- Mn₂GeB (Pmn2₁): MACE-MPA-0 (machine-learned potential) (remark: without LO-TO splitting) top optical phonon 539 cm-1
- W₂Mo₂S₇Se (Pm): MACE-MPA-0+D3(BJ) (machine-learned potential) shear modulus (Hill average) 42.06 GPa, Young's modulus (Hill average) 104.0 GPa, Poisson's ratio (Hill average) 0.237
- Ta₃W₂Pt₅ (P4/mmm), -2.25% biaxial strain in the (001) plane: EAM (force field) (remark: doubtful: it relaxed to a cell whose proportions differ from the given one's by over 8%) volume 16 Å³/atom
- TiSiO₄ (P2), +3% uniaxial strain along [001]: SevenNet-l3i5 (machine-learned potential) lowest optical phonon at the zone centre (negative if imaginary) 28.36 cm⁻¹
- CaRuO3 (Pnma): PBEsol lattice constant a 5.535 Å, lattice constant b 7.591 Å, lattice constant c 5.277 Å, density 5.665 g/cm³, mean distance to the nearest neighbour 2.037 Å, shortest distance from Ca to its first shell of neighbours 2.269 Å; vs expt.: a = 5.534, b = 7.662, c = 5.356 Å (synchrotron powder X-ray diffraction, on the paper's own axes)
- thortveitite-type Sc₂Si₂O₇: rev-vdW-DF2 mean electron mass 2.04 m_e
- W₂GeSi₃ (Amm2), -0.75% biaxial strain in the (001) plane: LDA (remark: doubtful) density of states within about 0.2 eV of the Fermi level 0.126 states/eV per atom
- SiO2 (P6322), +2.4% biaxial strain in the (0001) plane, other dimensions held: revPBE calculated smallest direct gap 6.309 eV; vs expt.: unstrained SiO2 (P42/mnm): optical gap 8.75 eV (single crystal, 290 K, optical absorption threshold)
- SnGeO₄ (Cmmm), -2% biaxial strain in the (001) plane: PBE0@PBE calculated smallest direct gap 3.741 eV
- ScInN₂ (R-3m), -1.2% biaxial strain in the (0001) plane: PET-OMAD-S (machine-learned potential) (remark: without LO-TO splitting) top optical phonon 583 cm-1
- ScTa (P-3m1), on the lattice of TiTa: LDA density of states within about 0.2 eV of the Fermi level 1.083 states/eV per atom, mean Fermi velocity 2.509 10⁵ m/s
- WMoO6 (P21): PBEsol (remark: doubtful: this method may have relaxed the cell to another structure than the given one) mean electron mass 0.47 m_e
- monoclinic Ba₂BiTaO₆: PBEsol (remark: doubtful) hole mass (harmonic mean over directions) 0.427 m_e
- RuTa₂NbO₈ (Cmmm): PBEsol density 8.311 g/cm³, mean distance to the nearest neighbour 2.002 Å, lattice constant a 6.852 Å, lattice constant b 6.856 Å, lattice constant c 5.817 Å, mean distance from the Ta site to its 6 nearest neighbours 2.015 Å
- Zn₂TiGeO₆ (R3): PBE elastic constant C13 97.16 GPa, elastic constant C33 248.3 GPa, elastic constant C44 70.50 GPa, Poisson's ratio (Hill average) 0.294, longitudinal speed of sound in a polycrystal 7.128 km/s, transverse speed of sound in a polycrystal 3.846 km/s
- Co (Fm-3m): PBE elastic constant C12 180.3 GPa, elastic constant C44 140.6 GPa, largest spin moment on one atom 1.688 μB; vs expt.: C12 160 GPa (298 K), C44 92 GPa (298 K); Co (cubic close-packed (fcc), nanocrystalline, Fm-3m): ordered moment 1.8 μB (film, 21.6 nm, for Co, 300 K, SQUID magnetometry)
- BaCa₂Sn₃O₉ (P4/mmm): PBEsol hole mass (harmonic mean over directions) 1.429 m_e
- HfNbO4 (P-4m2): MACE-MPA-0 (machine-learned potential) energy of formation -3.1 eV/atom
- TiAl (P-6m2), +2% biaxial strain in the (0001) plane, other dimensions held: LDA density of states within about 0.2 eV of the Fermi level 1.286 states/eV per atom, mean Fermi velocity 2.899 10⁵ m/s, energy relative to the unstrained cell 10.23 meV/atom, mean in-plane stress, positive in tension 4.646 GPa
- Fe₂OSe (Cmmm), -1% biaxial strain in the (001) plane: PBEsol longest distance from Fe to its first shell of neighbours 1.901 Å, strain normal to the (001) plane 1.732 %
- Y₃Sc₂GaN₆ (P3m1), +1.6% biaxial strain in the (11-20) plane: PBEsol energy relative to the unstrained cell 6.874 meV/atom, mean in-plane stress, positive in tension 5.187 GPa
- B-phase VO₂, -3% uniaxial strain along [100]: vdW-DF-cx net moment 0.3 μB/atom
- BaSrAu10 (P6/mmm), -0.8% uniaxial strain along [0001]: WC (remark: doubtful: it includes the strain energy of another functional's geometry) energy relative to the unstrained cell 1.339 meV/atom
- In2GaAlSe6 (R3), +1.5% uniaxial strain along [0001]: PBEsol volume 23 Å³/atom
- RuCo₃Si₈ (C2/m): MACE-MPA-0 (machine-learned potential) lowest optical phonon at the zone centre (negative if imaginary) 57.77 cm⁻¹
- CaLiBi (P4/nmm): PBEsol elastic Debye temperature 237.1 K
- zinc-blende GaP (F-43m): r²SCAN energy relative to the wurtzite structure -9.78 meV/atom
- Ga₂AlP₃ (P6₃mc): PBE volume 21 Å³/atom
- Bi₂Se₂Te, free-standing 2D crystal, +1% biaxial strain in its plane: PBE energy relative to the unstrained cell 1.192 meV/atom, mean in-plane stress, positive in tension 0.718 N/m
- CuGaSiO₄ (Cc), +1.5% biaxial strain in the (001) plane: HSE06+D4 calculated smallest direct gap 2.244 eV
- La₃Si₂N₃O₄ (Immm), +2.25% biaxial strain in the (001) plane: MACE-MPA-0 (machine-learned potential) volume 12 Å³/atom
- Rb₂AgMnF₆ (Fm-3m), -0.8% uniaxial strain along [111]: vdW-DF-cx net moment 0.4 μB/atom